1. WCu5 (Amm2, no. 38), -1.5% biaxial strain parallel to (100): r²SCAN mean atomic volume 12.2 Å3/atom
2. LaAu4Cd3 (P4/mmm, no. 123): HSE mean atomic volume 23.7 Å3/atom
3. Sc2Cu2Al (Immm, no. 71): PET-OMat-S (machine-learned potential) mean atomic volume 17.3 Å3/atom
4. KH2PO3S (Cm, no. 8), +3% biaxial strain parallel to (001): PET-OMat-S (machine-learned potential) mean atomic volume 15.8 Å3/atom [observed: unstrained KH2PO3S (Cm): volume = 14.40 Å³/atom (293 K, diffraction)]
5. CoIn2 (Fddd, no. 70), -1.5% [001] uniaxial strain: HISS mean atomic volume 17.4 Å3/atom [observed: unstrained CoIn2 (Fddd): volume = 18.46 Å³/atom (diffraction)]
6. Fe3Au8 (C2/m, no. 12), non-spin-polarized: GGA-PBEsol mean atomic volume 15.3 Å3/atom
7. hexagonal WC (P-6m2): BLYP mean atomic volume 10.9 Å3/atom [observed: volume = 10.32 Å³/atom (diffraction)]
8. Sc4Zr2Al2SiC (I4/mmm, no. 139), -2.4% [100] uniaxial strain: r²SCAN mean atomic volume 20.8 Å3/atom